DFT results

When Al incorporated on the Be sublattice in Fr2BeSe2 in Ibam (1/6 substitution) is calculated with PBEsol, the theoretical largest Eg near the Fermi energy is 1.717 eV and the theoretical E_gap (HOMO-LUMO) is 0.000 eV.
We ran r²SCAN on a neutral vacant N site (site 5 of 5) in In2B3N5 in Cm (30 atoms per supercell) and found that its theoretical largest Eg near the Fermi energy is 0.272 eV and its theoretical E_gap (HOMO-LUMO) is 0.272 eV.
We ran PBEsol on P incorporated on the Cu sublattice in stannite Cu2ZnGeS4 (1/10 substitution) and found that its theoretical largest Eg near the Fermi energy is 0.457 eV and its theoretical E_gap (HOMO-LUMO) is 0.457 eV. Measurements on undoped Cu2ZnGeS4 (stannite, I-42m) find a band gap of 2.25 eV (300 K, direct).
When a neutral Al antisite on the Ga site (site 1 of 2) in ordered In0.125Ga0.375Al0.5As in C2 (32 atoms per supercell) is calculated with HSE06, the theoretical largest Eg near the Fermi energy is 1.686 eV and the theoretical E_gap (HOMO-LUMO) is 1.686 eV.
When Cs5Nb2S4Cl9 in Immm is calculated with HISS, the theoretical largest Eg near the Fermi energy is 3.341 eV and the theoretical E_gap (HOMO-LUMO) is 3.341 eV.
We ran DD-RSH-CAM on Hg incorporated on the Cd sublattice (site 4 of 7) in Cd7S6Se in P1 (1/14 substitution) and found that its theoretical largest Eg near the Fermi energy is 2.343 eV and its theoretical E_gap (HOMO-LUMO) is 2.343 eV.
We ran HSE06 on Sc incorporated on the Al sublattice (6-fold site) in theta-Al2O3 (1/24 substitution) and found that its theoretical largest Eg near the Fermi energy is 6.559 eV and its theoretical E_gap (HOMO-LUMO) is 6.559 eV. In the lab, undoped Al2O3 (θ, C2/m) shows a band gap of 7.4 eV.
When Mn2InTaO6 in R3 is calculated with HSE06, the theoretical largest Eg near the Fermi energy is 3.642 eV, the theoretical E_gap (HOMO-LUMO) is 3.642 eV and the maximum atom-resolved spin moment is 4.374 μB.
We ran HISS+SOC on P incorporated on the Ga sublattice in SC16 GaAs (1/16 substitution) and found that its theoretical largest Eg near the Fermi energy is 0.578 eV and its theoretical E_gap (HOMO-LUMO) is 0.578 eV. Measurements on undoped GaAs (F-43m) find a band gap of 1.42 eV (300 K, bulk).
We ran HSE06 on Pb incorporated on the Ga sublattice (next to 1 In, 2 S and 1 Se) in a sheet of In3Ga3SSe5 (1/9 substitution) and found that its theoretical largest Eg near the Fermi energy is 1.202 eV and its theoretical E_gap (HOMO-LUMO) is 0.000 eV.
We ran HSE06 on Ta incorporated on the Mo sublattice (site 1 of 2) in LiAlMo2O8 in P-1 (1/8 substitution) and found that its theoretical largest Eg near the Fermi energy is 2.405 eV, its theoretical E_gap (HOMO-LUMO) is 2.342 eV, its total spin magnetic moment of the cell is 1 μB and its maximum atom-resolved spin moment is 0.800 μB.
When Cl incorporated on the Se sublattice in SrLaAgSeTe2 in Cmcm (1/6 substitution) is calculated with r2SCAN+rVV10, the theoretical largest Eg near the Fermi energy is 1.288 eV and the theoretical E_gap (HOMO-LUMO) is 0.000 eV.
When a neutral O vacancy (next to 1 Cd, 3 Na and 2 Sn) in Na2CdSnO4 in P2/m (32-atom cell) is calculated with HSE06, the theoretical largest Eg near the Fermi energy is 1.989 eV and the theoretical E_gap (HOMO-LUMO) is 1.989 eV.
We ran HSE06+D3 on Sb incorporated on the Bi sublattice in tetradymite Bi2Te2S (1/14 substitution) and found that its theoretical largest Eg near the Fermi energy is 0.834 eV and its theoretical E_gap (HOMO-LUMO) is 0.834 eV. Experimentally, undoped Bi2Te2S (R-3m) has a band gap of 0.22 eV (polycrystal, from the Seebeck coefficient against temperature).
When Fr2CdSe2 in Ibam is calculated with HSE06, the theoretical largest Eg near the Fermi energy is 2.408 eV and the theoretical E_gap (HOMO-LUMO) is 2.408 eV.
When a neutral Te vacancy (site 4 of 4) in CdZn4SeTe4 in Cm (30-atom cell) is calculated with HSE06, the theoretical largest Eg near the Fermi energy is 1.856 eV and the theoretical E_gap (HOMO-LUMO) is 1.856 eV.
We ran HSE06 on GeSiO4 in I-4 and found that its theoretical largest Eg near the Fermi energy is 6.785 eV and its theoretical E_gap (HOMO-LUMO) is 6.785 eV.
When Sb incorporated on the S sublattice in HgIn4P4S in R3m (1/4 substitution) is calculated with r2SCAN+D3(BJ)-ATM (remark: doubtful: the moment doesn't fit the electron count, so bands are partly filled on this k-mesh), the theoretical largest Eg near the Fermi energy is 0.348 eV and the theoretical E_gap (HOMO-LUMO) is 0.000 eV.
When Cl incorporated on the Se sublattice in AgZn2GaSe4 in I-42m (1/16 substitution) is calculated with MS0, the theoretical largest Eg near the Fermi energy is 0.898 eV and the theoretical E_gap (HOMO-LUMO) is 0.000 eV.
When HfSnPtSe6 in Cm is calculated with HISS, the theoretical largest Eg near the Fermi energy is 1.669 eV and the theoretical E_gap (HOMO-LUMO) is 1.669 eV.
We ran PBEsol+U on zircon-type BiVO4 and found that its theoretical largest Eg near the Fermi energy is 2.714 eV and its theoretical E_gap (HOMO-LUMO) is 2.714 eV.
We ran mBEEF on a neutral vacant Sc site in ordered Sc0.4Al0.6N in Imm2 (50 atoms per supercell) and found that its theoretical largest Eg near the Fermi energy is 1.763 eV and its theoretical E_gap (HOMO-LUMO) is 0.715 eV.
When Rh substituting for Zr (8-fold site) in Zr3GeO8 in I-42m (1 in 6) is calculated with sX-LDA (remark: doubtful), the theoretical largest Eg near the Fermi energy is 1.690 eV.
We ran MS1 on B incorporated on the P sublattice (site 4 of 4) in monoclinic ZnP2 (1/16 substitution) (remark: doubtful: the moment doesn't fit the electron count, so bands are partly filled on this k-mesh) and found that its theoretical largest Eg near the Fermi energy is 0.908 eV and its theoretical E_gap (HOMO-LUMO) is 0.000 eV. Experiment gives undoped ZnP2 (P21/c) a band gap of 1.6 eV (a direct gap, at an unstated temperature, from exciton absorption spectra).
When a neutral Hg interstitial in Ca2HgBr6 in C2/m (27 atoms per supercell) is calculated with LDA, the theoretical largest Eg near the Fermi energy is 1.296 eV and the theoretical E_gap (HOMO-LUMO) is 1.016 eV.
We ran HSE06 on Ga incorporated on the Zn sublattice (site 2 of 2) in ordered Cd0.25Hg0.375Zn0.375Te in P-4 (1/6 substitution) and found that its theoretical largest Eg near the Fermi energy is 0.799 eV and its theoretical E_gap (HOMO-LUMO) is 0.000 eV.
When a neutral Zr vacancy (4-fold site) in Zr3SiO8 in I-42m (24-atom cell) is calculated with optB86b-vdW, the theoretical largest Eg near the Fermi energy is 3.321 eV and the theoretical E_gap (HOMO-LUMO) is 0.184 eV.
We ran HSE06 on Te incorporated on the Zn sublattice in ilmenite-type ZnSnO3 (1/8 substitution) and found that its theoretical largest Eg near the Fermi energy is 1.965 eV and its theoretical E_gap (HOMO-LUMO) is 1.965 eV. In the lab, undoped ZnSnO3 (R-3) shows an optical gap of 3.7 eV (at an unstated temperature, by optical absorption).
When Zn incorporated on the Cd sublattice in wurtzite-stannite Cu2CdSiS4 (1/4 substitution) is calculated with r²SCAN, the theoretical largest Eg near the Fermi energy is 1.519 eV and the theoretical E_gap (HOMO-LUMO) is 1.519 eV. In experiments on undoped Cu2CdSiS4 (wurtz-stannite, Pmn21), the band gap is 2.45 eV (300 K, indirect).
We ran HSE06+D3(BJ) on Ge incorporated on the Te sublattice in Sb2Se2Te in R3m (1/7 substitution) and found that its theoretical largest Eg near the Fermi energy is 0.264 eV and its theoretical E_gap (HOMO-LUMO) is 0.141 eV.
We ran HSE06 on Bi incorporated on the Se sublattice in Hf2N2Se in Immm (1/5 substitution) and found that its theoretical largest Eg near the Fermi energy is 0.975 eV, its theoretical E_gap (HOMO-LUMO) is 0.975 eV, its total spin magnetic moment of the cell is 1 μB and its maximum atom-resolved spin moment is 0.360 μB.
When ordered Sc0.5In0.5N in P-4m2 is calculated with HSE06, the theoretical largest Eg near the Fermi energy is 2.301 eV and the theoretical E_gap (HOMO-LUMO) is 2.301 eV.